crystal; symmetry; case; method; remark; ionization energy [eV]; experimental value
GeSb₄SnTe₈; C2/m; isolated sheet, 2 layers; LAK; -; 4.44; -
diamond cubic Si; Fd-3m; (111) surface, 6.3 Å film, hydrogen-capped; DFT-PBEsol; -; 4.89; -
germanium telluride (GeTe); -; film with its surfaces parallel to the (11-20) planes, about 10 Å thick; RPBE; -; 4.60; -
AlN; -; (11-20) film, about 8 Å thick, with Ga for the outermost Al; vdW-DF-cx; -; 5.94; -
AlSb; F-43m; (110) surface, 19.8 Å film; HSE06@PBE; -; 5.13; ionisation energy 5.22 eV (single crystal, (110) face, 2e+17 carriers per cm³, 300 K, p-type, photoemission threshold)
B₃NP₂; Imm2; (100) surface, 6.0 Å film; LAK; -; 5.88; -
CaF₄Sr; R-3m; (11-20) surface, 5.9 Å film; RPBE+D3; -; 6.18; -
tin dioxide (SnO₂); P3₂21; (0001) surface, 12.8 Å film; DFT-PBE; -; 7.36; SnO2 (P42/mnm): ionisation energy 8.6 eV
AsGa₂InP₂; Imm2; (010) surface, 12.0 Å film; DFT (LDA); -; 5.14; -
GeSi; Pmma; (001) surface, 16.8 Å film, hydrogen-capped; HSE06@PBE; -; 4.95; -
zinc-blende copper(I) chloride; F-43m; (110) surface, 11.5 Å film; SCAN; doubtful: the cells may differ in a second way, such as a distortion that only some of them made, so their differences needn't come from the stated change; 5.54; -
GaInS₂; R3m; isolated sheet, 3 layers; DFT (LDA); doubtful; 6.36; -
GeSi5; I-4m2; (100) surface, 7.8 Å film, hydrogen-capped; BLYP; -; 4.50; -
O₄SiSn; P-42₁m; (100) surface, 6.8 Å film; DFT-PBE; -; 7.65; -
Pb₅SeTe₄; C2/m; (100) surface, 19.8 Å film; vdW-DF-cx; -; 4.76; -
CsCl-type cesium iodide; -; (110) surface, 12.7 Å film; DFT (LDA); -; 5.13; CsI (Pm-3m): ionisation energy 6.45 eV (photoelectric threshold)
CuPt-ordered AlInP₂; -; (11-20) surface, 6.0 Å film; PBE0@PBE; -; 6.24; -
AlAs₃Ga₂; Imm2; (010) surface, 18.1 Å film; PBE+rVV10L; -; 5.08; -
BaCd2P2; P-3m1; (10-11) surface, 3.4 Å film; RPBE; -; 3.75; -
cubic cadmium telluride; -; (110) surface, 4.7 Å film; revPBE; -; 5.27; ionisation energy 5.78 eV ((110) face)
GeSi₄Sn; Imm2; (010) surface, 6.0 Å film, hydrogen-capped; DFT-PBEsol; -; 4.54; -
arsenopyrite (iron arsenic sulfide); -; (010) surface, 14.0 Å film; DFT-PBE; doubtful; 4.69; -
2H-aluminum phosphide; -; (10-10) surface, 16.8 Å film; DFT-PBE; -; 5.67; -
alpha-Al2O3; R-3c; (0001) surface, 6.5 Å film; WC; -; 7.23; -
Al₂As₅Ga₃; Imm2; (100) surface, 8.1 Å film; DFT (LDA); -; 5.24; -
BiGa₅Sb₄; R3m; (11-20) surface, 4.4 Å film; DFT-PBE; -; 4.73; -
chalcopyrite silver gallium selenide; -; (110) surface, 4.2 Å film; DFT-PBEsol; -; 6.01; -
Al₄AsP₃; R3m; (11-20) surface, 7.8 Å film; DFT-PBEsol; -; 5.65; -
Be₃HgS₂Se₂; R3m; (11-20) surface, 3.6 Å film; DFT-PBEsol; -; 6.23; -
CdMgO₃Zn; Imm2; (100) surface, 10.0 Å film; DFT-PBEsol; -; 5.56; -
Mg2CdZnS4; R-3m; (11-20) surface, 7.4 Å film; LAK; -; 5.57; -
As₃Ga₅Sb₂; C2; (100) surface, 14.1 Å film; DFT-PBE; -; 4.39; -